{"formula": "TiPbCSn", "sg": "P3m1", "case": "under an applied pressure of 2 GPa", "xc": "PBEsol", "lattice constant a [Å]": 3.368, "lattice constant c [Å]": 16.18, "density [g/cm³]": 8.059, "mean distance to the nearest neighbour [Å]": 2.378, "shortest distance from Sn to its first shell of neighbours [Å]": 2.108, "longest distance from Sn to its first shell of neighbours [Å]": 2.122}
{"formula": "CuZn2InSe4", "sg": "I-42m", "case": "under an applied pressure of 1 GPa", "xc": "PBE", "lowest optical phonon at the zone centre (negative if imaginary) [cm⁻¹]": 60.98}
{"formula": "ordered InP0.5Sb0.5", "sg": "P3m1", "xc": "r²SCAN", "volume [Å³ per atom]": 30.3}
{"formula": "VZrTiN3", "sg": "P3m1", "case": "+1.5% shear strain between [11-20] and [0001]", "xc": "MACE-MPA-0 (machine-learned potential)", "energy relative to the unstrained cell [meV/atom]": 0.962, "shear stress [GPa]": 2.035}
{"formula": "Th3Ge2", "sg": "P4/mbm", "case": "-1.5% biaxial strain parallel to (001)", "xc": "PET-OMat-S (machine-learned potential)", "volume [Å³ per atom]": 26.2, "expt.": "unstrained Th3Ge2 (P4/mbm): volume = 26.51 Å³/atom (diffraction)"}
{"formula": "Ca3Ag3PSb2", "sg": "P-6", "xc": "PBEsol", "energy of formation [eV per atom]": -0.75}
{"formula": "shandite-type Ni3Sn2S2", "xc": "PBE", "energy of formation [eV per atom]": -0.38}
{"formula": "ordered Ge0.25Si0.75O2", "sg": "Cmmm", "case": "+1.6% biaxial strain parallel to (001)", "xc": "PBE", "calculated band gap [eV]": 3.72}
{"formula": "Li2SrGeS4", "sg": "I-42m", "case": "-0.8% biaxial strain parallel to (001)", "xc": "PBE+D3", "hole mass (harmonic mean over directions) [m_e]": 0.830, "energy relative to the unstrained cell [meV/atom]": 0.723, "mean in-plane stress, positive in tension [GPa]": -0.692}
{"formula": "Cd4SiS6", "sg": "Cc", "xc": "HSE06+D3(BJ)", "calculated band gap [eV]": 2.69, "expt.": "band gap = 2.75 eV (monoclinic)"}
{"formula": "ordered ZnS0.5Se0.5", "sg": "P3m1", "xc": "PBEsol", "lattice constant a [Å]": 3.880, "lattice constant c [Å]": 12.75, "density [g/cm³]": 4.833, "mean distance to the nearest neighbour [Å]": 2.360}
{"formula": "rutile tin(IV) oxide", "case": "+0.75% strain applied along the [001] axis", "xc": "revPBE", "remark": "without LO-TO splitting", "top optical phonon [cm⁻¹]": 675, "expt.": "unstrained SnO2 (rutile, P42/mnm): highest zone-centre phonon = 782 cm⁻¹ (single crystal, B2g)"}
{"formula": "WReSTe3", "sg": "P3m1", "xc": "optB88-vdW", "volume [Å³ per atom]": 24.9}
{"formula": "Ca2BiTaO6", "sg": "P21/c", "xc": "SevenNet-l3i5 (machine-learned potential)", "energy of formation [eV per atom]": -2.46}
{"formula": "hexagonal diamond elemental tin", "sg": "P63/mmc", "xc": "PBEsol", "remark": "doubtful", "density of states within about 0.2 eV of the Fermi level [states/eV per atom]": 0.054}
{"formula": "HfMoSe4", "sg": "P-3m1", "xc": "PBE+D3(BJ)", "density of states within about 0.4 eV of the Fermi level [states/eV per atom]": 0.192}
{"formula": "Pb3Se2Te", "sg": "C2/c", "case": "-0.8% biaxial strain parallel to (100)", "xc": "MACE-MPA-0 (machine-learned potential)", "volume [Å³ per atom]": 31.8}
{"formula": "CdI2-type cobaltous bromide", "xc": "HSE06", "largest spin moment on one atom [μB]": 2.643, "expt.": "ordered moment = 2.8 μB (hexagonal, for Co, neutron diffraction)"}
{"formula": "NaNbSe2", "sg": "P63/mmc", "xc": "LDA", "hole mass (harmonic mean over directions) [m_e]": 0.762}
{"formula": "Li6CSe", "sg": "P-6m2", "case": "under an applied pressure of 3 GPa", "xc": "r²SCAN", "volume [Å³ per atom]": 12.2}
{"formula": "K2NiAs2", "sg": "Cmcm", "case": "+2.4% biaxial strain in the (100) plane, other dimensions held", "xc": "LDA", "calculated band gap [eV]": 0.18}
{"formula": "MoSSe", "sg": "P-6m2", "case": "+0.8% biaxial strain parallel to (0001)", "xc": "PBE+D3(BJ)", "calculated band gap [eV]": 0.52, "expt.": "MoSSe (P3m1): optical gap = 1.78 eV (film, 1 layer, 0 K, photoluminescence of the neutral exciton)"}
{"formula": "ordered Sc0.75Ga0.25N", "sg": "R-3m", "xc": "PBEsol", "calculated smallest direct gap [eV]": 1.482}
{"formula": "ordered Sn0.75Si0.25O2", "sg": "P2/m", "case": "under an applied pressure of 10 GPa", "xc": "vdW-DF-C09", "mean electron mass [electron masses]": 0.24}
{"formula": "BaZnPF", "sg": "P4/nmm", "xc": "SevenNet-0 (machine-learned potential)", "energy of formation [eV per atom]": -1.88}
{"formula": "ordered HfGa0.75Al0.25", "sg": "Pmmm", "xc": "RPBE", "density of states within about 0.2 eV of the Fermi level [states/eV per atom]": 0.728}
{"formula": "B2 CoFe", "case": "-3.6% biaxial strain parallel to (001)", "xc": "MEAM (force field)", "volume [Å³ per atom]": 11.6, "expt.": "unstrained CoFe (Pm-3m): volume = 11.66 Å³/atom (diffraction)"}
{"formula": "PbVCSn", "sg": "P3m1", "xc": "PBEsol", "volume [Å³ per atom]": 20.6}
{"formula": "Nd3NiGe2", "sg": "Pnma", "xc": "PBE", "lattice constant a [Å]": 11.80, "lattice constant b [Å]": 4.285, "lattice constant c [Å]": 11.72}
{"formula": "Cu2NiSe3", "sg": "P-6m2", "case": "at 6 GPa", "xc": "rVV10", "largest spin moment on one atom [μB]": 0.302}
{"formula": "diamond (carbon)", "xc": "revPBE", "calculated smallest direct gap [eV]": 5.659, "expt.": "smallest direct gap = 7.3 eV (ultraviolet reflectance with Kramers-Kronig analysis)"}
{"formula": "potassium magnesium hydride", "sg": "Pm-3m", "case": "+0.75% biaxial strain parallel to (001)", "xc": "PBEsol", "density [g/cm³]": 1.744, "mean distance to the nearest neighbour [Å]": 2.153, "shortest distance from H to its first shell of neighbours [Å]": 1.977, "longest distance from H to its first shell of neighbours [Å]": 2.000, "strain normal to the (001) plane [%]": -0.379}